{"formula": "InGaPAs", "sg": "R3m, No. 160", "xc": "GGA-PBE", "V/N [A^3/atom]": 25.1}
{"formula": "Cs2PbF6", "sg": "Fm-3m, No. 225", "xc": "PBE+D3(BJ)", "V/N [A^3/atom]": 22.7}
{"formula": "ZrTa2Si6", "sg": "C222, No. 21", "xc": "GGA-PBE", "V/N [A^3/atom]": 15.3}
{"formula": "SnSi2CGe2", "sg": "P3m1, No. 156", "xc": "GGA-PBEsol", "V/N [A^3/atom]": 19.4}
{"formula": "cubic perovskite CsPbBr3", "case": "uniaxial strain ε = -3% along [110]", "experimental value": "unstrained CsPbBr3 (Pm-3m): volume = 40.45 Å³/atom (diffraction)", "xc": "PET-MAD-S 1.6 (machine-learned potential)", "V/N [A^3/atom]": 41.5}
{"formula": "Mn2FeCo3Ni6", "sg": "Pmm2, No. 25", "case": "biaxially strained by -0.8% in the (001) plane", "xc": "GGA-PBE", "V/N [A^3/atom]": 11.1}
{"formula": "cubic TaN", "experimental value": "TaN (P6/mmm): volume = 11.28 Å³/atom (diffraction)", "xc": "r²SCAN", "V/N [A^3/atom]": 10.7}
{"formula": "Cu2CdSnTe4", "sg": "I-42m, No. 121", "xc": "SevenNet-0 (machine-learned potential)", "V/N [A^3/atom]": 31.1}
{"formula": "MgFBr", "sg": "P63/mmc, No. 194", "case": "uniaxial strain ε = +1.2% along [1-100]", "xc": "optB88-vdW", "remark": "doubtful: the cell may not be fully relaxed", "V/N [A^3/atom]": 24.0}
{"formula": "BiSbO4", "sg": "P-4m2", "case": "at 15 GPa", "experimental value": "BiSbO4 (C2/c) at ambient pressure: volume = 12.86 Å³/atom (293 K, diffraction)", "xc": "GGA-PBEsol", "V/N [A^3/atom]": 11.7}
{"formula": "ordered In0.5Ga0.5Te", "sg": "I222, No. 23", "case": "biaxially strained by -1% in the (010) plane", "xc": "r2SCAN+SOC", "V/N [A^3/atom]": 30.7}
{"formula": "NbSi5C6", "sg": "P3m1", "case": "+0.8% biaxial strain in the (0001) plane", "xc": "GFN1-xTB (tight binding)", "V/N [A^3/atom]": 11.9}
{"formula": "Na6MnAs4", "sg": "P63mc, No. 186", "xc": "GGA-PBE", "V/N [A^3/atom]": 24.9}
{"formula": "ordered Hg0.5Zn0.5Se", "sg": "R3m, No. 160", "xc": "PBEsol+D3(BJ)", "V/N [A^3/atom]": 24.7}
{"formula": "KEuAu2Al2", "sg": "Cm, No. 8", "xc": "PET-OMat-S (machine-learned potential)", "V/N [A^3/atom]": 24.3}
{"formula": "ThHf2O6", "sg": "P-31m, No. 162", "xc": "r²SCAN", "V/N [A^3/atom]": 14.1}
{"formula": "Pb2SnTiO6", "sg": "Amm2", "xc": "PET-OMAD-S (machine-learned potential)", "V/N [A^3/atom]": 13.1}
{"formula": "cubic BiAlO3", "case": "under 6 GPa", "xc": "PBEsol+D3(BJ)", "V/N [A^3/atom]": 10.2}
{"formula": "WMoS2Te2", "sg": "P-6m2, No. 187", "case": "biaxially strained by +1.5% in the (0001) plane", "xc": "PBE+D3(BJ)", "V/N [A^3/atom]": 20.9}
{"formula": "Rb2PtS2", "sg": "Immm, No. 71", "experimental value": "volume = 26.33 Å³/atom (diffraction)", "xc": "GGA-PBE", "V/N [A^3/atom]": 27.3}
{"formula": "zinc-blende HgTe", "experimental value": "volume = 34.01 Å³/atom (diffraction)", "xc": "WC", "V/N [A^3/atom]": 34.6}
{"formula": "ordered Ge0.25Si0.75", "sg": "C2/m, No. 12", "xc": "MACE-MPA-0 (machine-learned potential)", "V/N [A^3/atom]": 21.1}
{"formula": "post-perovskite Ga2O3", "experimental value": "Ga2O3 (C2/m): volume = 10.44 Å³/atom (273 K, diffraction)", "xc": "GGA-PBE", "V/N [A^3/atom]": 9.7}
{"formula": "MgHgZnTe3", "sg": "Cm, No. 8", "xc": "r²SCAN", "V/N [A^3/atom]": 32.5}